Calculated properties

| Compound | Space group | Case | Method | Remark | Result | measured |
|---|---|---|---|---|---|---|
| MgAgAs-type PtTiGe | - | ε_[001] = +2.4%, uniaxial | PBE | without LO-TO splitting | highest-frequency Γ mode without LO–TO splitting 236 cm^-1 | - |
| VBaO2S | Pmm2 | ferromagnetic | PBE+U | - | electronic DOS in a window of about ±0.4 eV centered on the Fermi energy 0.138 states/eV per atom; spin polarisation near the Fermi level 97.83 %; maximum local spin moment 1.000 Bohr magnetons | - |
| AlGaCu2O4 | P-3m1 | under biaxial strain of -2% in the (0001) plane | PBEsol | - | strain along the (0001) plane normal 0.759 % | - |
| LiScZr2O6 | C2/m | - | r2SCAN | - | calculated lowest direct bandgap 4.015 eV | - |
| lonsdaleite (C) | P63/mmc | - | PET-MAD-S 1.6 (machine-learned potential) | - | bulk modulus K 401 GPa | C (diamond, Fd-3m): bulk modulus 435 GPa |
| In4PAs3 | P-43m | ε_[111] = +1.6%, uniaxial | HSE06 | - | calculated energy band gap 0.33 eV | - |
| GaInSeTe | P-6m2 | - | PET-OMat-S+D3(BJ) (machine-learned potential) | - | elastic constant C44 7.89 GPa; Poisson's ratio νH in the Hill approximation 0.280 | - |
| gallium nitride | P-6m2 | pressure: 10 GPa | PBEsol | - | volumetric mass density 7.318 g/cc; average nearest-neighbor distance ⟨dNN⟩ 2.123 Å; minimum Ga–neighbor distance d_min 2.123 Å | GaN (wurtzite, P63mc) at ambient pressure: density 6.1 g/cm³ (300 K) |
| TiSi2O6 | C2 | under biaxial strain of +1.5% in the (001) plane | r2SCAN | - | calculated lowest direct bandgap 4.574 eV | - |
| Ga2AlSb3 | P3m1 | - | PBE0@PBE | - | calculated energy band gap 1.48 eV | - |
| niobium | I4/mmm | - | r²SCAN+rVV10 | - | average volume per atom 18.2 Å³/atom | Nb (Im-3m): volume 18.56 Å³/atom (diffraction) |
| BiF3 | Pnma | -3% biaxial strain in the (001) plane | PET-OMAD-S (machine-learned potential) | - | average volume per atom 14.0 Å³/atom | unstrained BiF3 (Fm-3m): volume 12.09 Å³/atom (295 K, diffraction) |